| Formula | Space group | System | Functional | Remark | top zone-centre optical mode [cm-1] | experimental value |
|---|---|---|---|---|---|---|
| Ta5W3 | Im-3m | - | EAM (force field) | without LO-TO splitting | 194 | - |
| Be4Mg2SeTe5 | Cm, No. 8 | - | PET-OMAD-S (machine-learned potential) | without LO-TO splitting | 492 | - |
| Ga2SiO | I-42d, No. 122 | - | SevenNet-l3i5 (machine-learned potential) | without LO-TO splitting | 288 | - |
| BaScSnF | P4/nmm | - | SevenNet-0 (machine-learned potential) | doubtful: it relaxed to a cell whose proportions differ from the given one's by over 8%; without LO-TO splitting | 214 | - |
| Ti6W5Ru | Immm, No. 71 | - | PET-OMat-S (machine-learned potential) | without LO-TO splitting | 266 | - |
| Ba2LuWO6 | Fm-3m | - | PET-OMAD-S (machine-learned potential) | without LO-TO splitting | 752 | - |
| LiGaTe2 (lithium gallium telluride) | I4/mcm, No. 140 | - | vdW-DF-cx | without LO-TO splitting | 239 | LiGaTe2 (I-42d): highest zone-centre phonon = 340 cm⁻¹ (Raman and infrared spectra) |
| zinc-blende CdS | F-43m | - | DFT (PBEsol) | without LO-TO splitting | 235 | CdS (F-43m): highest zone-centre phonon = 246 cm⁻¹ (film, 4.1 nm, 100 K, in situ resonant Raman) |
| Cu2ZnGeS4 (CZGS) | Ama2, No. 40 | - | PET-MAD-S 1.6 (machine-learned potential) | without LO-TO splitting | 378 | - |
| PdNiInSb | P4mm, No. 99 | - | SevenNet-0 (machine-learned potential) | without LO-TO splitting | 201 | - |
| SrIrFe | Imma | - | DFT (PBEsol) | without LO-TO splitting | 206 | - |
| Y2Cu4As5 | I4/mmm, No. 139 | - | DFT (PBEsol) | without LO-TO splitting | 233 | - |
| PbB2SnO6 | R-3, No. 148 | - | MACE-MPA-0 (machine-learned potential) | without LO-TO splitting | 1156 | - |
| Mo6C5 | C2/m, No. 12 | - | SevenNet-l3i5 (machine-learned potential) | without LO-TO splitting | 614 | - |
| Cd7STe6 | I-4m2 | - | PET-OMat-S (machine-learned potential) | without LO-TO splitting | 218 | - |
| C6H9BrN2Se2 | C2/c, No. 15 | - | MACE-MPA-0+D3(BJ) (machine-learned potential) | without LO-TO splitting | 3086 | - |
| Mg3HgZn2S6 | Cm, No. 8 | - | PET-OMAD-S (machine-learned potential) | without LO-TO splitting | 359 | - |
| InGa2Al2P5 | I-4m2, No. 119 | -1.5% biaxial strain in the (001) plane | DFT (PBEsol) | without LO-TO splitting | 458 | - |
| Mn5In2Al | I4/mmm, No. 139 | - | rVV10 | without LO-TO splitting | 350 | - |
| V4Fe7RhSi4 | P-43m | - | MACE-MPA-0 (machine-learned potential) | without LO-TO splitting | 388 | - |
| Zn2CdSe3 | Cmc21, No. 36 | - | r2SCAN meta-GGA | without LO-TO splitting | 216 | - |
| HfZrS2Te2 | - | sheet, +1.5% uniaxial strain in its plane, at right angles to a shortest lattice vector, other dimensions held | r2SCAN meta-GGA | doubtful: the k-mesh, or the interpolation on it, may be too coarse; without LO-TO splitting | 299 | - |
| Ir2CoNiAl4 | P4mm, No. 99 | - | HSE06 hybrid DFT | without LO-TO splitting | 448 | - |
| WCoNiCu | Pmmm | - | DFT (PBEsol) | without LO-TO splitting | 259 | - |
| InGaAs2 | P3m1 | - | DFT-LDA | without LO-TO splitting | 254 | - |
| LuGaAl2O6 | P4/mmm, No. 123 | - | SevenNet-l3i5 (machine-learned potential) | without LO-TO splitting | 881 | - |
| Y5PAs4 | Immm, No. 71 | - | PET-MAD-S 1.6 (machine-learned potential) | without LO-TO splitting | 267 | - |
| C14H24N2NiO15P4 | C2/c, No. 15 | at 4 GPa | rVV10 | without LO-TO splitting | 3264 | - |
| Cd5ZnSe3Te3 | P3m1 | - | Stillinger-Weber (force field) | without LO-TO splitting | 290 | - |
| Fe2Co2Pd5Au3 | Cm | - | PET-OMat-S (machine-learned potential) | without LO-TO splitting | 223 | - |
| Ru12Al2Ge | I4/m | - | PET-OMat-S (machine-learned potential) | without LO-TO splitting | 291 | - |
| HfNb3N2 | P4mm, No. 99 | - | DFT (PBEsol) | without LO-TO splitting | 643 | - |